Computed values

We ran LAK on orthorhombic AgPb₂Sn₂ (space group No. 37) and found that its N(E) within ~0.2 eV of EF is 0.516 states/eV per atom. We ran PET-OMat-S (machine-learned potential) on beta-nickel monoaluminide (uniaxial [001] strain of -1.6%) (remark: without LO-TO splitting) and found that its highest phonon wavenumber at q = 0 (without LO–TO splitting) is 296 cm-1. When orthorhombic Ba₃P₄ (space group No. 43) (fixed Sr₃P₄ cell) is calculated with TASK, the calculated bandgap is 0.71 eV. We ran r²SCAN on tetragonal ordered In₀.₅Ga₀.₅As₀.₅Sb₀.₅ (space group No. 119) and found that its density is 5.506 g/cm^3, its average nearest-neighbor distance ⟨dNN⟩ is 2.595 Å, its unit cell dimension a is 8.639 Å and its c-axis lattice parameter is 12.32 Å. We ran r²SCAN on orthorhombic Al₃AsSb₂ (space group No. 44) (+1.6% isotropic strain within the (001) plane) and found that its calculated direct band gap is 1.474 eV. We ran r2SCAN+rVV10 on hexagonal PdAu₃ (space group No. 187) and found that its N(E) within ~0.2 eV of EF is 0.390 states/eV per atom, its mean magnitude of the group velocity on the Fermi surface is 8.623 10⁵ m/s, its Hill shear modulus is 32.13 GPa, its aggregate Young's modulus Y (VRH) is 90.66 GPa, its single-crystal elastic constant C11 is 235.5 GPa and its single-crystal elastic constant C12 is 165.8 GPa. When orthorhombic HfCrN (space group No. 65) (+1.12% shear deformation between [100] and [001]) is calculated with PET-OMat-S (machine-learned potential), the strain energy is 0.425 meV per atom and the shearing stress (τ) is 0.994 GPa. When monoclinic LiBi₈InTe₁₄ (space group No. 10) is calculated with PBE+D3(BJ), the shortest bond length from Bi to its first coordination sphere is 3.010 Å and the largest Bi–ligand distance in the first coordination shell is 3.295 Å. We ran PET-OMAD-S (machine-learned potential) on tetragonal ordered Sc₀.₂₅In₀.₂₅Al₀.₅N (space group No. 82) and found that its single-crystal elastic constant C44 is 95.22 GPa, its νH is 0.325, its vL (polycrystal) is 7.484 km/s, its polycrystalline shear wave velocity is 3.813 km/s and its ΘD (elastic) is 548.5 K. When tetragonal Sr₂TiMoS₆ (space group No. 87) is calculated with GGA-PBE, the magnetic moment per atom is 0.10 μB/atom. We ran GW (G₀W₀@PBE) on rhombohedral SrAl₂TiO₆ (space group No. 155) and found that its calculated bandgap is 3.38 eV. When rock-salt PbTe (space group Fm-3m) (-1.2% uniaxial strain along [001]) is calculated with GGA-PBEsol, the strain energy is 2.081 meV per atom and the σ_uniaxial (tensile > 0) is -1.647 GPa. We ran PW91 on ZnO (space group P42/mnm) (+0.5% biaxial strain in the (001) plane) and found that its calculated bandgap is 0.96 eV. Experiment gives unstrained ZnO (P63mc) a band gap of 3.4 eV (298 K). We ran MACE-MPA-0 (machine-learned potential) on tetragonal Mg₂HfSnO₆ (space group No. 123) and found that its lowest Γ-point phonon frequency excluding acoustic modes (imaginary reported as negative) is -215.2 cm-1. We ran HSEsol on a 2D sheet of tin dioxide and found that its E_vac − E_CBM is 5.19 eV. We ran r²SCAN on trigonal CaGaGeH (space group No. 156) ((0001) biaxial strain, ε∥ = +2%, ε⊥ = 0) and found that its lowest Γ-point phonon frequency excluding acoustic modes (imaginary reported as negative) is 130.5 cm-1. We ran GGA-PBE on cubic germanium nitride (space group No. 220) ((111) biaxial strain, ε∥ = +1.5%, ε⊥ = 0) and found that its me* is 0.20 m_0. When sulvanite copper niobium sulfide is calculated with PET-MAD-S 1.6 (machine-learned potential), the formation enthalpy is -0.74 eV per atom. We ran optB88-vdW on Ta2TiMoS8 (space group Pmm2) (+0.5% biaxial strain in the (010) plane) and found that its mean atomic volume is 19.4 A^3/atom. When orthorhombic ordered AlSb₀.₇₅As₀.₂₅ (space group No. 38) is calculated with GGA-PBE, the largest Al–ligand distance in the first coordination shell is 2.709 Å. We ran r²SCAN on a sheet of PbSe and found that its hole effective mass mh* harmonically averaged over directions is 0.145 m_0. When rhombohedral MnNiC₂O₆ (space group No. 148) is calculated with GGA-PBE, the formation enthalpy is -1.31 eV per atom. When Zr4Mo5Fe3 (space group C2/m) (+1% uniaxial strain along [010]) is calculated with GGA-PBE, the calculated bandgap is 0.00 eV. We ran GGA-PBEsol on α-lithium aluminate and found that its low-frequency dielectric constant is 11.2. When Hf3TiO8 (space group P2/m) (at 3 GPa) is calculated with WC, the calculated direct band gap is 2.401 eV. When trigonal RuNi₂Al₆ (space group No. 164) is calculated with DFT-LDA, the mean atomic volume is 15.1 A^3/atom. When cubic SRO is calculated with DFT-LDA, the N(E) within ~0.2 eV of EF is 0.892 states/eV per atom, the spin polarization P close to the Fermi level is 8.23 % and the maximum local spin moment is 0.457 Bohr magnetons. In experiments on SrRuO3 (Pnma), the ordered moment is 1.4 μB (for Ru, neutron powder diffraction). We ran GGA-PBE on ScInN2 (space group R-3m) (+1% biaxial strain in the (11-20) plane) and found that its calculated bandgap is 1.79 eV. We ran PBE+D3(BJ) on monoclinic ordered In₀.₅Ga₀.₅S₀.₁₂₅Se₀.₈₇₅ (space group No. 6) (uniaxial [010] strain of +1.2%) and found that its me* is 0.09 m_0. We ran GGA-PBE on tetragonal Pb₂AlNbO₆ (space group No. 123) (+1% isotropic strain within the (001) plane) and found that its strain energy is 2.198 meV per atom and its average in-plane stress (tensile positive) is 3.011 GPa. When tetragonal Pb₄SnTe₅ (space group No. 139) is calculated with revTPSS, the me* is 0.13 m_0. When orthorhombic ordered Sc₀.₅Ga₀.₅N (space group No. 59) is calculated with GGA-PBEsol, the average high-frequency dielectric constant is 9.329 and the static refractive index n(0) averaged over directions is 3.054.